Computed values

Within r²SCAN+rVV10, M'-YTaO4 (P2/c) is found to have a cell volume per atom of 12 Å³/atom. In the lab, it shows a volume of 12.22 Å³/atom (diffraction).
Within r²SCAN+rVV10, orthorhombic SrIrSn2 (Cmcm) (without spin polarization) is found to have a cell volume per atom of 24 Å³/atom.
Within HSE06+D3, P4S3 (Pnma) is found to have a cell volume per atom of 23 Å³/atom.
rhombohedral Zr5C4 (R-3m) was studied in r²SCAN, where its cell volume per atom equals 15 Å³/atom.
Within r²SCAN, Ti2ZnN (Cmcm) is found to have a cell volume per atom of 13 Å³/atom.
Within r²SCAN, hexagonal Zr6ReBi2 (P-62m) is found to have a cell volume per atom of 23 Å³/atom.
Within r²SCAN, NaBa2ReO6 (I4/m) is found to have a cell volume per atom of 14 Å³/atom. As measured, NaBa2ReO6 (Fm-3m) has a volume of 14.18 Å³/atom (diffraction).
Within r²SCAN+rVV10, monoclinic NaAs (P2_1/c) is found to have a cell volume per atom of 23 Å³/atom.
monoclinic CuNb2Te4 (Pm) was studied in r²SCAN+rVV10, where its cell volume per atom equals 24 Å³/atom.
tetragonal Sr12Al14O33 (I-4) was studied in r²SCAN+rVV10, where its cell volume per atom equals 16 Å³/atom.
Within r²SCAN+rVV10, tetragonal ordered HgSe0.75S0.25 (P-4m2) is found to have a cell volume per atom of 28 Å³/atom.
CaMg14NiO16 (Pmmm) was studied in r²SCAN+U, where its cell volume per atom equals 10 Å³/atom.
Mg2Ge3O8 (C2/m) was studied in r²SCAN, where its cell volume per atom equals 10 Å³/atom.
orthorhombic Nb2B3 (Cmcm) was studied in r²SCAN, where its cell volume per atom equals 10 Å³/atom.
orthorhombic CrGeO4 (Cmmm) was studied in r²SCAN+U, where its cell volume per atom equals 9 Å³/atom.
rhombohedral AlS (R3m) was studied in HSE06, where its cell volume per atom equals 24 Å³/atom.
Within HSE06, ilmenite-type ZnSnO3 (R-3) is found to have a cell volume per atom of 11 Å³/atom.
Within r²SCAN, cubic Sr4Os6O19 (I23) is found to have a cell volume per atom of 13 Å³/atom.
orthorhombic HfSb (Cmcm) was studied in vdW-DF-cx, where its cell volume per atom equals 22 Å³/atom.
Within r²SCAN+rVV10, Ti3ON (R3c) is found to have a cell volume per atom of 11 Å³/atom.
Zr2Co2Pb (Cmmm) was studied in r²SCAN, where its cell volume per atom equals 18 Å³/atom.
tetragonal MgAs4 (P4_12_12) was studied in r²SCAN, where its cell volume per atom equals 23 Å³/atom. Experiment gives it a volume of 22.91 Å³/atom (diffraction).
Within r²SCAN+rVV10, FeTa3S6 (P6322) is found to have a cell volume per atom of 17 Å³/atom.
Within r²SCAN, delafossite CuGaO2 is found to have a cell volume per atom of 11 Å³/atom. As measured, it has a volume of 11.32 Å³/atom (diffraction).